Compound  Space group  System  Method  Remark  Result  measured
Ta₃W₂N₅  No. 38  neutral Va_N center (site 1 of 5), 50-atom supercell, referenced to the pure elements  PET-MAD-S 1.6 (machine-learned potential)  -  formation energy 1.8 eV  -
Zr₃RuFe₂  No. 123  neutral Va_Zr center (8-fold site), 24-atom supercell, referenced to the pure elements  DFT-PBEsol  -  formation energy 4.1 eV  -
PbBiO₂F(100)  No. 11  t_film = 12.3 Å  HISS  -  theoretical smallest direct gap 4.269 eV  -
WPt₄Cu₃  No. 12  neutral Cu_Pt center, 32-atom host supercell  DFT-r2SCAN  -  mean outward shift of the defect site's first shell of neighbours -0.032 Å; largest shift of a host atom 0.057 Å  -
Zn2CuGaS4  I-42m  -  PET-MAD-S 1.6+D3(BJ) (machine-learned potential)  -  volume 19 Å³/atom  volume = 19.03 Å³/atom (299 K, diffraction)
Y4IrTe3  Cmmm  neutral Y-on-Te antisite (site 1 of 2), 32-atom cell, from the pure elements  DFT-PBEsol  -  formation energy 4.9 eV  -
InMnF₃(100)  No. 40  t_film = 4.1 Å  BEEF-vdW  not the ground state  ionization potential 5.7 eV  -
BeZn₂SSe₂(100)  No. 44  t_film = 5.7 Å  DFT-PBEsol  -  surface energy 0.5 J/m2  -